Computed values

compound	space group	system	theory	volume [Å3/atom]	experiment
TiMo3Te8	Imm2	-	rev-vdW-DF2	25.5	-
Y2Ni3Ge3Si2	Ibam	-	GGA-PBE	16.0	-
BaMg2Sb2	P-3m1	-	GGA-PBE	33.0	volume = 31.92 Å³/atom (diffraction)
Pb4S3Se	R-3m	-	GGA-PBEsol	26.4	-
In3Ga3AlSb7	R3m	-2% uniaxial strain along [0001]	GGA-PBE	32.4	-
yttrium oxyselenide	P-3m1	-	SevenNet-l3i5 (machine-learned potential)	17.7	-
Sr2TiNbO6	I4/m	-	SevenNet-0 (machine-learned potential)	12.9	-
La2CoNi	R3m	at 4 GPa	rev-vdW-DF2	23.1	-
CuInW2O8	P2	-	GGA-PBE	12.1	CuInW2O8 (C2/c): volume = 11.68 Å³/atom (diffraction)
Ru4GeP	P4mm	-	PET-OMat-S (machine-learned potential)	14.3	-
CdZnO2	P3m1	at 20 GPa	PET-OMat-S+D3(BJ) (machine-learned potential)	12.4	-
clausthalite (lead selenide)	-	-	GFN1-xTB (tight binding)	26.0	volume = 28.71 Å³/atom (diffraction)
Zr3Nb2Al3	P63/mcm	-	PET-OMAD-S (machine-learned potential)	18.8	-
TaSi3Ge4	P-43m	-	PET-OMat-S (machine-learned potential)	23.3	-
lutetium niobate	P-4m2	-	SevenNet-l3i5 (machine-learned potential)	11.3	-
PbSn4SeTe4	I4/mmm	-1% biaxial strain in the (001) plane	LDA	29.3	-
MgCdTe2	P4/mmm	-1.5% uniaxial strain along [001]	LDA	25.5	-
PbMgF4	Pmn21	-	PET-MAD-S 1.6 (machine-learned potential)	13.0	-
PdNiGe2	P21/m	+3% biaxial strain in the (010) plane	GGA-PBE	15.4	-
In4Te2SeS	P3m1	+0.5% uniaxial strain along [11-20]	PBE+D3	32.6	-
Hg3STe2	P3m1	+1.5% uniaxial strain along [0001]	Stillinger-Weber (force field)	30.7	-
Ta5NbN6	Cm	at 5 GPa	PET-MAD-S 1.6 (machine-learned potential)	11.3	-
VRh2Sn	I4/mmm	+1% biaxial strain in the (001) plane	r²SCAN	15.4	unstrained VRh2Sn (I4/mmm): volume = 15.04 Å³/atom (diffraction)
BaCaTi2O6	P4/mmm	-	GGA-PBEsol	11.9	-
Cd2AsI	P3m1	-	LDA	31.1	-
Ba2ScTaO6	Amm2	-	GGA-PBE	14.5	-
TaVMoO8	Cm	at 2.5 GPa	GGA-PBEsol	13.0	-
CoNiSi	F-43m	-	PET-OMat-S (machine-learned potential)	12.8	-
Si5Ge3	P-43m	-2.25% uniaxial strain along [110]	GGA-PBE	21.4	-
fluorite-type nickel disilicide	-	-	LDA	12.8	volume = 13.17 Å³/atom (diffraction)
Li2HgSiTe4	I-42m	-	SevenNet-0 (machine-learned potential)	31.0	-
MgCd3Zn2O6	P3m1	P3m1 order with 0% unlike pairs	GGA-PBE	14.6	-